Simulation summary

| Compound | Space group | Case | Theory | Remark | Result | expt. |
|---|---|---|---|---|---|---|
| Ti$_{3}$TaCN$_{3}$ | P4/mmm, #123 | - | r²SCAN+SOC | - | cell volume per atom 10 Å³/atom | - |
| Ba$_{2}$SrMgO | P4/mmm, #123 | - | OFR2 | doubtful: the cell and its end members may not have kept one structure | energy of mixing ΔE$_{mix}$ (reference states: Ba$_{3}$MgO and Sr$_{3}$MgO, both in space group Pm$\bar{3}$m) 4.786 meV/atom | - |
| Cu$_{2}$STe | R3m, #160 | - | LDA | - | E$_{f}$ -0.1 eV atom⁻¹ | - |
| ZrPtGe | P6$_{3}$mc, #186 | - | GGA-PBEsol | - | room-temperature resistivity 61 micro-ohm cm | ZrPtGe (Pnma): resistivity = 431 μΩ cm (polycrystal, 300 K, four-probe) |
| Sr$_{2}$MgZn | R3m, #160 | - | r²SCAN | - | room-temperature resistivity 35 micro-ohm cm | - |
| Au3Rb2KCs3Cl3 | Cm, #8 | - | PET-MAD-S 1.6 (machine-learned potential) | - | cell volume per atom 41 Å³/atom | - |
| perovskite KZnF3 | Pm-3m | at 20 GPa | HSE | - | cell volume per atom 11 Å³/atom | KZnF3 (Pm-3m) at ambient pressure: volume = 13.29 Å³/atom (diffraction) |
| ZnAl$_{2}$SiN$_{4}$ | I$\bar{4}$2m, #121 | - | GGA-PBEsol | - | E$_{f}$ -1.2 eV atom⁻¹ | - |
| spinel ZnGa2O4 | Fd-3m | - | SCAN+rVV10 | - | cell volume per atom 10 Å³/atom | - |
| MgHgSe$_{2}$ | I$\bar{4}$2d, #122 | +2% uniaxial strain along [001], other dimensions held | r²SCAN | without LO-TO splitting | highest phonon wavenumber at q = 0 (without LO–TO splitting) 281 cm-1 | - |
| delafossite PdCoO2 | R-3m | +1% uniaxial strain along [0001] | r²SCAN | - | room-temperature resistivity 5 micro-ohm cm | unstrained PdCoO2 (R-3m): resistivity = 1070 μΩ cm (single crystal, along c, 300 K) |
| Nb$_{5}$Ge | Cmmm, #65 | - | r²SCAN | - | room-temperature resistivity 47 micro-ohm cm | - |
| MoAu3 | R-3m | - | r²SCAN | - | theoretical density 16.84 g/cm3; mean distance to the closest neighbouring atom 2.842 Å; a 2.866 Å; c 28.56 Å; average distance from the Au site to its 12 nearest neighbors 2.894 Å | - |
| calcite CaCO$_{3}$ | R$\bar{3}$c, #167 | at 5 GPa | GGA-PBEsol | - | bulk modulus 104 GPa | CaCO3 (R-3c) at ambient pressure: bulk modulus = 73.3 GPa (295 K, Voigt-Reuss-Hill average of measured elastic constants) |
| In6P5As | Pmm2 | - | GGA-PBEsol | without LO-TO splitting | highest phonon wavenumber at q = 0 (without LO–TO splitting) 332 cm-1 | - |
| HfB | Cmcm, #63 | on the lattice of NbB | rSCAN | - | DOS within ~0.2 eV of E$_{F}$ 0.521 states/eV per atom; ⟨v$_{F}$⟩ 4.396 10⁵ m/s | - |